We ran B3LYP on N substituting for O (site 3 of 4) in ZrTi3O8 (P2) (1 in 16) (remark: doubtful) and found that its computed widest gap near the Fermi level is 2.603 eV. When a neutral missing selenium atom (next to 1 Mg and 3 Zn) in MgZnSe2 (P6_3mc, No. 186) (32-atom cell) is calculated with HSE, the computed widest gap near the Fermi level is 1.953 eV and the computed gap between filled and empty levels is 1.953 eV. We ran GGA-PBEsol on a neutral missing strontium atom in SrSiN2 (P2_1/c, No. 14) (32-atom cell) and found that its computed widest gap near the Fermi level is 3.011 eV and its computed gap between filled and empty levels is 0.000 eV. Measurements on undoped SrSiN2 (P21/c) find an optical gap of 4.2 eV (roughly, at an unstated temperature). We ran r²SCAN on carbon on the nitrogen site (site 1 of 8) in GeSi5N8 (Pm, No. 6) (6.25% C) and found that its computed widest gap near the Fermi level is 2.147 eV and its computed gap between filled and empty levels is 1.223 eV.